DFT results

| Formula | Space group | System | Method | Result | experiment |
|---|---|---|---|---|---|
| tetragonal BaTiO3 | P4mm | neutral Ti-on-Ba antisite, 40-atom cell | PBE | average outward breathing displacement of the defect's nearest neighbours -0.046 Å; maximum atomic displacement in the host lattice 0.188 Å | - |
| In3PAs2 | I-4m2, No. 119 | (1 0 0) face, 6.4 Å film | HSE06 | calculated band gap 1.08 eV | bulk In3PAs2 (alloy, F-43m): band gap 0.7 eV (0 K, transmission edge and photoluminescence) |